Calculated properties

We ran GGA-PBEsol on AlO6ScY2 in P-6m2 and found that its computed minimum vertical band gap is 3.134 eV.

When AlInO3 in P6_3/mmc (+1% uniaxial strain along [0001], other dimensions held) is calculated with LDA, the computed minimum vertical band gap is 2.529 eV.

When a sheet of WMoS4 is calculated with PW91, the computed minimum vertical band gap is 1.709 eV.

We ran HSE06@PBE on α-N4Si3 (-2.25% biaxial strain in the (0001) plane) and found that its computed minimum vertical band gap is 6.621 eV. Measurements on unstrained N4Si3 (P31c) find an optical gap of 5.6 eV (powder, diffuse reflectance edge).

We ran WC on N8Si3Zr3 in C2 (at 12 GPa) and found that its computed minimum vertical band gap is 1.489 eV.

When F2HK in I4/mcm is calculated with GGA-PBE, the computed minimum vertical band gap is 7.715 eV.

We ran GGA-PBE on NbCl2Br2 in Cm and found that its computed minimum vertical band gap is 0.919 eV.

When PbSSeSn in R3m (+2% biaxial strain in the (0001) plane) is calculated with optB88-vdW, the computed minimum vertical band gap is 0.317 eV.

We ran PBEsol0 on ordered Cd0.5Zn0.5Se in P3m1 and found that its computed minimum vertical band gap is 2.046 eV. In the lab, Cd0.5Zn0.5Se (alloy, F-43m) shows a band gap of 2.1 eV (experimental value quoted from Adachi's 2009 compilation).

We ran AM05 on Ga2CS in R3m and found that its computed minimum vertical band gap is 1.410 eV.

When Al2LaO12Y5 in Cm (+3.38% shear strain between [001] and [010]) is calculated with HSE06@PBE, the computed minimum vertical band gap is 6.263 eV.

When Pb2ZrSnO6 in R3m (at 5 GPa) is calculated with HSE06@PBE, the computed minimum vertical band gap is 4.061 eV.